First-principles data

[rev-vdW-DF2] Pb2SnSe2Te (P-3m1), +3% equibiaxial strain in (10-10): V/N = 32.7 Å3/atom
[SCAN+rVV10] MgHfAg2 (Fm-3m): V/N = 17.9 Å3/atom
[HISS] WNi4 (R-3m) (remark: doubtful: the cell isn't fully relaxed): V/N = 13.0 Å3/atom; vs experiment: WNi4 (I4/m): volume 11.67 Å³/atom (diffraction)
[MACE-MPA-0 (machine-learned potential)] ordered K1.5Rb0.5LiBi (Pm): V/N = 38.5 Å3/atom
[r2SCAN] Hf2ZrCuN (P4/mmm): V/N = 16.7 Å3/atom
[r2SCAN] ZnPt5P (P4/mmm): V/N = 15.0 Å3/atom
[MACE-MPA-0 (machine-learned potential)] MgSn2As2 (Cmc21): V/N = 25.7 Å3/atom
[PBEsol] PbSn4Se5 (C2/m): V/N = 26.7 Å3/atom
[AM05] tantalum(V) oxide (Ta2O5) (C2/m), +1% equibiaxial strain in (100): V/N = 18.3 Å3/atom; vs experiment: unstrained Ta2O5 (Pmmm): volume 12.73 Å³/atom (diffraction)
[B1WC] CdBe3S2Te2 (Pm): V/N = 20.5 Å3/atom
[r2SCAN] Mg2CoZn2Cu (C2/m): V/N = 14.4 Å3/atom
[optB88-vdW] MgRuPdIn (F-43m), -0.8% equibiaxial strain in (111): V/N = 16.4 Å3/atom
[PBEsol] Zr6RhSn (Pm-3): V/N = 20.3 Å3/atom
[SG4] Ag2CdGeSeTe3 (Cm), +1% uniaxial strain along [100]: V/N = 29.7 Å3/atom
[PBEsol] 6H-silicon carbide (P63mc), +1.6% equibiaxial strain in (0001): V/N = 10.7 Å3/atom; vs experiment: unstrained SiC (6-layer polytype, P63mc): volume 10.36 Å³/atom (diffraction)
[optB88-vdW] full-Heusler CrCo2Al: V/N = 11.5 Å3/atom
[GAM] ordered Hf0.25Zr0.25Ti0.5TaGe (Amm2): V/N = 17.8 Å3/atom
[PET-MAD-S 1.6+D3(BJ) (machine-learned potential)] ordered Cd0.375Hg0.25Zn0.375S (P3m1), -3% equibiaxial strain in (0001): V/N = 22.1 Å3/atom
[WC] NiBi2 (C2/m): V/N = 23.2 Å3/atom
[r2SCAN] ruthenium oxide (RuO2) (P42/mnm), -2.25% equibiaxial strain in (001): V/N = 10.1 Å3/atom; vs experiment: unstrained RuO2 (P42/mnm): volume 10.45 Å³/atom (diffraction)
[MACE-MPA-0 (machine-learned potential)] MnSnNi10 (C2/m): V/N = 11.8 Å3/atom
[PBEsol] Ti3Si (Pmmn): V/N = 15.1 Å3/atom
[AM05] BiTaS4 (I41/a): V/N = 23.4 Å3/atom
[r2SCAN] Nb2AlC (R-3m), -1.5% equibiaxial strain in (0001): V/N = 14.6 Å3/atom
[HSE06] Ca2Co2AgAuGe4 (C222) (remark: not the ground state; doubtful): V/N = 19.2 Å3/atom
[LDA] Si7C (Pmm2), +2.4% uniaxial deformation along [010]: V/N = 17.0 Å3/atom
[PBEsol] Nb4Pt (C2/m): V/N = 16.8 Å3/atom
[HISS] Nb3Cu2 (I4/mmm), 4 GPa: V/N = 15.3 Å3/atom
[vdW-DF3-opt1] rhombohedral S (R-3): V/N = 21.6 Å3/atom; vs experiment: volume 23.56 Å³/atom (183 K, diffraction)
[MS-B86bl] Y2RuNi (P4/mmm): V/N = 19.5 Å3/atom
[WC] ordered KNa0.5Li0.5S0.5Se0.5 (Pmm2), +1% equibiaxial strain in (100): V/N = 25.2 Å3/atom
[LDA] L12 PtPd3: V/N = 14.3 Å3/atom